Calculated properties

ZnAl2 [P-3m1] by r²SCAN => mean atomic volume 15.5 Å^3/atom
LuCrC2 [Pnma] by r²SCAN => mean atomic volume 11.2 Å^3/atom
half-Heusler TaCoSb by r²SCAN => mean atomic volume 17.4 Å^3/atom
beta-Y2Si2O7 [C2/m] by r²SCAN => mean atomic volume 13.0 Å^3/atom; vs experiment: volume = 12.92 Å³/atom (280 K, diffraction)
RbLiSnO2 [C2/m] by optB86b-vdW => mean atomic volume 18.7 Å^3/atom
ordered Hf0.5Ti0.5Cl2 [Pmmn] by r2SCAN+D4 => mean atomic volume 20.4 Å^3/atom
Ru3Al2B2 [Cmmm], NM calculation by r²SCAN => mean atomic volume 12.3 Å^3/atom
LaPb2 [Cmmm] by r²SCAN => mean atomic volume 31.3 Å^3/atom
BaBeS2 [I-4m2] by r2SCAN+rVV10 => mean atomic volume 20.6 Å^3/atom
Tc5Pt4B3 [P3m1] by r²SCAN => mean atomic volume 12.6 Å^3/atom
TiCoAs2 [P-3m1] by r²SCAN => mean atomic volume 15.6 Å^3/atom
KVO2F2 [P2_1/m] by r2SCAN+rVV10 => mean atomic volume 14.5 Å^3/atom
YCo3B2 [P6/mmm], no spin by r²SCAN => mean atomic volume 10.7 Å^3/atom; vs experiment: YCo3B2 (P6/mmm): volume = 11.18 Å³/atom (diffraction)
TbNi2CuSi6 [P4/nmm] by r²SCAN => mean atomic volume 14.8 Å^3/atom
Mg6SbPN2 [P4/mmm] by r²SCAN => mean atomic volume 15.3 Å^3/atom
AgBi(CO3)2 [R-3] by r²SCAN => mean atomic volume 13.1 Å^3/atom
RhIrBeSi [F-43m] by PBEsol => mean atomic volume 11.6 Å^3/atom
Zr2TiPt [P4_2/mmc] by r²SCAN => mean atomic volume 18.8 Å^3/atom
A15 Nb3Au by r²SCAN => mean atomic volume 17.8 Å^3/atom; vs experiment: volume = 17.73 Å³/atom (diffraction)
Th2Be2AlSi [P-6m2] by r²SCAN => mean atomic volume 20.1 Å^3/atom
S3Br2 [P2/c] by r2SCAN+rVV10 => mean atomic volume 28.1 Å^3/atom
SrBiSb [P2_1/m] by r2SCAN+rVV10 => mean atomic volume 32.7 Å^3/atom
ordered Na0.5Li0.5N3 [C2/m] by r2SCAN+rVV10 => mean atomic volume 11.9 Å^3/atom
HP-Bi2O3 [P31c] by r²SCAN => mean atomic volume 16.1 Å^3/atom; vs experiment: Bi2O3 (P-421c): volume = 16.91 Å³/atom (diffraction)